Calculated properties

* A-type Lu$_2$O$_3$ (P$\bar{3}$m1), (0001)-oriented surface, 17.2 Å thin film: PBE+D3(BJ) (remark: doubtful: it includes the strain energy of another functional's geometry) surface energy 1.03 J/m²
* Hf$_2$RuNi (Fm$\bar{3}$m), (110)-oriented surface, 9.1 Å thin film: DFT-PBE surface energy 1.71 J/m²
* Ga$_2$Al$_3$NP$_4$ (Cm), (010)-oriented surface, 7.4 Å thin film: DFT-PBEsol electron affinity χ 4.15 eV
* 2H-SnS$_2$: HSE06@PBE calculated minimum direct energy gap 2.595 eV; vs measured: smallest direct gap = 2.88 eV (CdI2 type (C6), direct transition, optical absorption)
* Cd4S2SeTe (Cm), (010) surface, 4.3 Å film: DFT-r2SCAN surface energy 0.28 J/m²
* BaAl2Si2 (Pnma), (010) surface, 8.5 Å film: DFT-PBE mean nearest-neighbour (NN) spacing 2.637 Å, vertical distance between the film's topmost and bottommost nuclei 6.690 Å, min. internuclear distance 2.429 Å
* 3C-SiC, (110)-oriented surface, hydrogen-terminated film, 6.2 Å thick: DFT-PBE ionization potential (IP) 5.17 eV
* ordered NiZnSb$_{0.5}$As$_{0.5}$ (P4mm): DFT-PBEsol cell parameter a 3.561 Å, lattice parameter c 6.902 Å
* Ta$_2$O$_5$ (Pbam), V$_\text{O}$[0] defect (site 1 of 3), cell size N$_{atoms}$ = 28: HSE06@PBE calculated maximum bandgap in the neighbourhood of the Fermi energy 3.469 eV, calculated occupied-unoccupied gap 1.070 eV; vs measured: undoped Ta2O5 (Amm2): band gap = 4.0 eV (powder, diffuse reflectance)
* WSSe (Pm), sheet, 1 layer: PBE0@PBE (remark: doubtful) electron affinity χ 2.62 eV
* chalcopyrite MgSiN$_2$, (110)-oriented surface, 8.2 Å thin film: DFT (LDA) calculated minimum direct energy gap 2.635 eV; vs measured: MgSiN2 (Pna21): smallest direct gap = 6.35 eV (film, optical transmittance)
* CdSnF$_6$ (R$\bar{3}$): DFT-PBE cell parameter a 5.582 Å, lattice parameter c 14.84 Å; vs measured: a = 5.37, c = 14.47 Å (diffraction)
* ordered Ta$_{0.5}$Nb$_{0.5}$As$_{0.5}$P$_{0.5}$ (Imm2): DFT-PBEsol density of states N(E) averaged over approximately E$_F$ ± 0.2 eV 0.177 states/eV per atom
* TiSi (Cmmm), (100)-oriented surface, 16.3 Å thin film: DFT-PBEsol electron work function 3.87 eV
* Co3O4 (Fd-3m), Mg substituting for Co (4-fold site), 1 in 12: DFT-PBEsol cell parameter a 7.999 Å, average distance from the dopant site to its 4 nearest neighbors 1.945 Å, lattice volume change on a per-atom basis 0.993 %
* 3R-MoSe$_2$ (R3m), two-dimensional (2D) nanosheet, 2-layer stack: MACE-MPA-0+D3(BJ) (machine-learned potential) cleaving energy 0.51 J/m²
* YSi$_2$TaO$_8$ (I$\bar{4}$): HSE06@PBE calculated band-gap energy 5.40 eV
* Sc$_2$InAl$_3$N$_6$ (Amm2), V$_\text{N}$[0] defect (site 2 of 6), relative to the pure elements, supercell of 24 atoms: MACE-MPA-0 (machine-learned potential) formation enthalpy 1.39 eV
* Mg$_6$AlB$_3$S$_{12}$ (Pm): DFT-PBE electron effective mass m* 1.18 m_0
* Cs2NaBr3 (P-3m1), (11-20) surface, 4.7 Å film: DFT-PBEsol mean nearest-neighbour (NN) spacing 3.117 Å, vertical distance between the film's topmost and bottommost nuclei 2.594 Å, min. internuclear distance 2.821 Å
* Rb$_2$CO$_3$ (P6$_3$/mcm), (10$\bar{1}$1)-oriented surface, 4.1 Å thin film: DFT-PBEsol electron affinity χ 0.75 eV
* HfSn$_2$SiO$_8$ (Cmm2), V$_\text{O}$[0] defect (site 4 of 4), relative to the pure elements, supercell of 24 atoms: DFT-PBE formation enthalpy 3.50 eV
* Ge$_2$SiN$_4$ (I$\bar{4}$2d), B$_\text{Ge}$ defect, 1 out of 8: DFT-PBE total magnetic moment per cell 1 μ_B, maximum local spin moment 0.131 μ_B
* BaSeS3 (P21/m): PBEsol+D3(BJ) calculated band-gap energy 0.84 eV
* ordered GeS$_{0.5}$Se$_{0.25}$Te$_{0.25}$ (Cm), (010)-oriented surface, 7.9 Å thin film: DFT-PBEsol surface energy 0.29 J/m²
* PdAg$_2$ZnAl$_4$ (Amm2), (010)-oriented surface, 4.5 Å thin film: DFT-PBEsol surface energy 1.25 J/m²
* zinc-blende GaP (F-43m): DFT-PBE cell parameter a 5.503 Å, calculated density 4.013 g/cm^3, mean nearest-neighbour (NN) spacing 2.383 Å, average distance d$_{avg}$ from P to the 4 nearest atoms 2.383 Å; vs measured: a = 5.45 Å (zinc blende), density = 4.15 g/cm³ (zinc blende, from X-ray data)
* NaLiAl2O4 (Pc): rSCAN calculated maximum bandgap in the neighbourhood of the Fermi energy 4.613 eV, calculated occupied-unoccupied gap 4.613 eV
* PbCd$_2$S$_3$ (Imm2), (100)-oriented surface, 8.4 Å thin film: HSE06@PBE electron affinity χ 3.01 eV
* α-cristobalite-like CO$_2$ (P4$_1$2$_1$2), (100)-oriented surface, 8.0 Å thin film: DFT-r2SCAN surface energy 0.13 J/m²
* CaCo4O8 (R-3m): DFT-PBE maximum local spin moment 0.421 μ_B
* Bi$_2$O$_2$Te (I4/mmm), (101)-oriented surface, 11.4 Å thin film: MACE-MPA-0 (machine-learned potential) surface energy 0.41 J/m²